Calculated properties

ceria (CeO2), +2.4% uniaxial strain parallel to [110] by PBEsol -> volume 13 A^3/atom; vs experiment: unstrained CeO2 (Fm-3m): volume 13.19 Å³/atom (295 K, diffraction)
trigonal Ga1 In5 P6 (P31m) by PET-MAD-S 1.6 (machine-learned potential) -> volume 25 A^3/atom
monoclinic In1 Sb1 Se1 Te2 (C2/m), +3% uniaxial strain parallel to [010] by r²SCAN+D3(BJ) -> volume 31 A^3/atom
tetragonal Ba1 Hf1 N2 (P4/nmm) by PBEsol -> calculated E_gap 1.1 eV; vs experiment: band gap 2.17 eV (polycrystal, optical absorption edge)